Formula; Space group; Case; Theory; Remark; Result; expt.
calcium tungstate; I4₁/a; +3% strain along [001], no Poisson relaxation; WC; -; calculated direct band gap 4.183 eV; -
zirconium(IV) nitride; R3̄m; -; evGW0@r²SCAN; -; calculated direct band gap 1.680 eV; Zr3N4 (cubic (c-Zr3N4), I-43d): band gap = 1.6 eV
Au1 Cl2 K1; P6₃/mmc; -; HSE06; -; calculated direct band gap 4.945 eV; -
K2CdSiS3Te; Cm; on the lattice of Ag2CdSiS3Te; r²SCAN+SOC; -; calculated direct band gap 1.742 eV; -
Cd2Zn2SeTe3; R3m; -; PBEsol0+SOC; -; calculated direct band gap 1.327 eV; -
Ca1 La2 Se4; Fd3̄m; using the SrLa₂Se₄ cell parameters; MN15; -; calculated direct band gap 4.305 eV; -
S5 Se1 Zn6; P3m1; -; B3PW91; -; calculated direct band gap 3.060 eV; -
Ba2 Mg2 O1 P2; I4/mmm; -; PBEsol; -; calculated direct band gap 0.348 eV; -
As1 Br1 Cl1 Cu1 Li4; Imm2; -; evGW@r²SCAN; -; calculated direct band gap 2.666 eV; -
C1 Si7; P4̄m2; biaxially strained by +0.5% in the (001) plane; M06-SX; doubtful; calculated direct band gap 0.239 eV; -
Pd1 Pt1 S8 Sn2; P1̄; +3.6% biaxial strain in (100), no Poisson relaxation; r²SCAN0; -; calculated direct band gap 2.282 eV; -
Cu1 Te2 Y1; R3m; -; evGW@r²SCAN; -; calculated direct band gap 1.205 eV; -
C2 O6 Rb1 Sc1; R3̄; -; PBEsol; -; calculated direct band gap 3.523 eV; -
Al3 In2 P4 Sb1; R3m; biaxially strained by +2% in the (112̄0) plane; HSE06; -; "calculated direct band gap 0.915 eV; E_strain 8.937 meV per atom; mean in-plane stress (negative in compression) 2.905 GPa"; -
Sr2CuO2Br; R-3m; -; DD-PBE0; -; calculated direct band gap 5.088 eV; -
Br2 Cd1 F2 Rb2; I4/mmm; -; B3LYP+SOC; -; "calculated direct band gap 4.567 eV; G_H 9.33 GPa; VRH-averaged elastic modulus E 23.53 GPa; C11 40.82 GPa; C12 23.67 GPa; C13 5.45 GPa"; -
As1 Cu3 S4; P4̄3m; -; HSE06; doubtful; calculated direct band gap 0.867 eV; As1 Cu3 S4 (Pmn21): smallest direct gap = 1.44 eV (optical and photocurrent spectra)
Al2 In3 N1 P4; Imm2; -; PBEsol+D3(BJ); -; calculated direct band gap 0.686 eV; -
barium metasilicate; R3̄m; +2.4% biaxial strain in (112̄0), no Poisson relaxation; HSE12+SOC; -; calculated direct band gap 5.598 eV; -
Li1 Na1 Se3 Zr1; C2/m; biaxially strained by +1.6% in the (001) plane; HSE06; -; "calculated direct band gap 2.197 eV; E_strain 3.284 meV per atom; mean in-plane stress (negative in compression) 1.436 GPa"; -
magnesium oxide; -; under +4.5% shear between [001] and [110]; HSE06; -; calculated direct band gap 6.322 eV; unstrained MgO (Fm-3m): band gap = 7.8 eV
AlB4As5; R3m; -; HISS; -; calculated direct band gap 2.094 eV; -
Cs1 Hf1 Li2 Rb1 Se4; P2; -; N12-SX; -; calculated direct band gap 3.763 eV; -
Sc4In3N7; R3m; -4.5% uniaxial strain along [0001], other dimensions held; HSE06; -; calculated direct band gap 2.620 eV; -